Computed values

AlB2N3 [P3m1] by HSE06+BSE → refractive index at 589 nm with excitons 2.213
ordered Sn0.25Si0.75O2 [Immm], lattice fixed to that of SnGe3O8 by HSE06+BSE → refractive index at 589 nm with excitons 1.958
LiBSiS4 [I-4] by HSE06+BSE → refractive index at 589 nm with excitons 2.531
LiNbO3-type zinc metagermanate by HSE06+BSE → refractive index at 589 nm with excitons 2.074
tetragonal hafnium dioxide by HSE06+BSE → refractive index at 589 nm with excitons 2.227; vs measured: HfO2 (phase not stated): refractive index = 1.95 (infrared)
GaAl2N3 [P63mc], at 12 GPa by HSE06+BSE → refractive index at 589 nm with excitons 2.227; vs measured: GaAl2N3 (alloy, P63mc): refractive index = 2.176 (film, in the basal plane, prism coupling at 632.8 nm)
Mg2Ga2S3Te2 [P-3m1], lattice fixed to that of Mg2Al2S3Te2 by HSE06+BSE → refractive index at 589 nm with excitons 2.995
gamma-tellurium(IV) oxide, +4.5% shear deformation between [010] and [001] by HSE06+BSE → refractive index at 589 nm with excitons 2.415; vs measured: unstrained TeO2 (phase not stated): refractive index = 2.35 (visible)
Rb2CdF2I2 [I4/mmm], -1.5% biaxial strain in the (001) plane by HSE06+BSE → refractive index at 589 nm with excitons 1.993
ordered Sr0.5Ca0.5Te [R-3m] by HSE06+BSE → refractive index at 589 nm with excitons 2.840
ordered MgS0.5Se0.5 [R-3m], (0001) in-plane biaxial strain of +1% by G0W0+BSE → refractive index at 589 nm with excitons 2.571
InGa2AlO6 [R-3], P = 10 GPa by HSE06+BSE → refractive index at 589 nm with excitons 1.976
strontium monotelluride [P6_3/mmc], [11-20] axis strained by +2.4%, remaining dimensions unchanged by G0W0+BSE → refractive index at 589 nm with excitons 2.540; vs measured: unstrained SrTe (Fm-3m): refractive index = 2.408 (at 589 nm)
Ag2HPS4 [P1] by HSE06+BSE → refractive index at 589 nm with excitons 2.774
Ba2LuSbO6 [Fm-3m] by HSE06+BSE → refractive index at 589 nm with excitons 2.040
4H-carborundum, P = 15 GPa by G0W0+BSE → refractive index at 589 nm with excitons 2.571; vs measured: SiC (4H, P63mc) at ambient pressure: refractive index = 2.698 (at 498 nm)